Computed values

RbCu2VS4 (Ama2) | LC-ωPBE | cell volume per atom: 23.0 A^3/atom; vs experiment: volume 22.71 Å³/atom (293 K, diffraction)
Ba2GaNbO6 (Fm-3m) | PET-OMAD-S (machine-learned potential) | vL (polycrystal): 6.283 km/s | vt (polycrystal): 3.491 km/s | Debye temperature from elastic constants: 492.4 K
ScIn4GaN6 (C2/m) | PET-OMAD-S (machine-learned potential) | Voigt–Reuss–Hill shear modulus: 94.38 GPa | Young's modulus (Voigt–Reuss–Hill average): 240.1 GPa | Poisson's ratio (Voigt–Reuss–Hill average): 0.272 | vL (polycrystal): 6.260 km/s | vt (polycrystal): 3.505 km/s | Debye temperature from elastic constants: 509.4 K
SrYIr4 (F-43m) | r2SCAN | lowest zone-center optical phonon frequency (negative if imaginary): 60.65 cm⁻¹
La2Ir2Cu (Immm) | HSE03 | calculated energy gap: 0.00 eV
ordered Ga0.5Al0.5BN2 (Amm2), ε_biax = -0.75% in the (001) plane | optB86b-vdW | cell volume per atom: 8.2 A^3/atom
PbZn4S4Te (R3m) | r2SCAN | density ρ: 5.060 g/cm3 | mean nearest-neighbor separation: 2.418 angstrom | a-axis lattice constant: 3.951 angstrom | c: 52.75 angstrom | mean Pb-site bond distance (CN = 4): 2.848 angstrom
CsMg4Bi3 (P4/mmm) | HSE06 | lowest zone-center optical phonon frequency (negative if imaginary): 36.71 cm⁻¹
MgIn2HfO6 (R3), -1.5% [11-20] uniaxial strain | HSE06 (remark: without LO-TO splitting) | maximum zone-center phonon frequency (no LO-TO splitting): 679 cm⁻¹
Cd2AgAlTe4 (I-42m) | r2SCAN | incompressibility: 44 GPa
lithium orthoniobate (Li3NbO4) (I4/mmm), pressurized to 1.5 GPa | evGW0@PBEsol | calculated lowest direct band-gap energy E_dir: 3.220 eV
TiMo3 (P4/mmm) | PBEsol | e-ph resistivity at 300 K (I ∥ ab): 6.931 μΩ cm | e-ph resistivity at 300 K (I ∥ c): 6.673 μΩ cm | electron-phonon coupling constant λ: 0.372 | mean free path of electrons at 300 K: 10.14 nm
PbSn2ZnSe3S (Cm) | r2SCAN+rVV10+SOC | cell volume per atom: 27.2 A^3/atom
Co2NbSi2 (I4/mmm) | PET-OMat-S (machine-learned potential) | elastic constant C44: 92.16 GPa | Poisson's ratio (Voigt–Reuss–Hill average): 0.290 | vL (polycrystal): 6.912 km/s | vt (polycrystal): 3.758 km/s | Debye temperature from elastic constants: 532.6 K
TiVS2Te2 (P-6m2) | optB88-vdW | cell volume per atom: 22.3 A^3/atom
Nb3In (P4/mmm) | r2SCAN | bulk resistivity at room temperature: 29.4 μΩ cm
BiGeTe2 (R-3m) | vdW-DF | calculated energy gap: 0.00 eV
Fe2Ni2Al (R-3m) | PBEsol | incompressibility: 187 GPa
ordered SrSi1.5Ge0.5 (Pmm2) | r2SCAN | density of states N(E) averaged over approximately EF ± 0.2 eV: 0.335 states/eV per atom | polarization-averaged intraband plasma energy: 4.727 eV | ρ × λ (directional average): 17.91 10⁻¹⁶ Ω m²
RbLiTlSb (R3m) | WC | average electron effective mass: 0.27 m_0
NbCrC2 (P4/mmm) | HISS | density of states N(E) averaged over approximately EF ± 0.4 eV: 0.122 states/eV per atom | DOS spin polarization near EF: -4.83 % | Γ-point frequency of the computational cell's topmost phonon branch: 652.9 cm⁻¹ | largest single-site spin moment (m_max): 2.596 Bohr magnetons | ΔH_mix relative to NbC (Fm-3m) and CrC (Fm-3m): -83.31 meV per atom
CuY3N (Pm-3m) | PET-MAD-S 1.6 (machine-learned potential) | incompressibility: 85 GPa
ScSb3Se2Te4 (Pm) | rVV10 | ΔHf: -0.48 eV per atom
Sr8IrRu3 (Pm-3m) | PET-OMat-S (machine-learned potential) | cell volume per atom: 32.2 A^3/atom
HgZnSSe (R3m), -0.5% biaxial strain in the (0001) plane | PET-OMAD-S (machine-learned potential) | cell volume per atom: 23.6 A^3/atom
Sc4In2O (I4/mmm) | PBEsol (remark: without LO-TO splitting) | maximum zone-center phonon frequency (no LO-TO splitting): 487 cm⁻¹
Cu2Al7 (P-31m), at the lattice parameters of Ag2Al7 | PBEsol (remark: doubtful) | e-ph resistivity at 300 K (I ∥ ab): 8.701 μΩ cm | electron-phonon coupling constant λ: 0.612
ordered Ba0.5Sr0.5TaNO2 (I4mm) | r2SCAN | calculated energy gap: 1.77 eV; vs experiment: Ba0.5Sr0.5TaNO2 (alloy, Pm-3m): band gap 1.95 eV (diffuse reflectance)
PrInSe2 (Amm2) | HSE06 | cell volume per atom: 25.5 A^3/atom
ordered In0.125Ga0.375Al0.5As (R3m) | HSE06 | ΔHf: -0.53 eV per atom
MgScRu (P-62m) | PBEsol | lowest zone-center optical phonon frequency (negative if imaginary): 64.65 cm⁻¹ | e-ph resistivity at 300 K (I ∥ ab): 49.14 μΩ cm | e-ph resistivity at 300 K (I ∥ c): 28.70 μΩ cm | electron-phonon coupling constant λ: 0.367 | mean free path of electrons at 300 K: 5.385 nm
HfTaIn4 (P4/mmm), ε_biax = -2% in the (001) plane | PBEsol | lowest zone-center optical phonon frequency (negative if imaginary): 62.39 cm⁻¹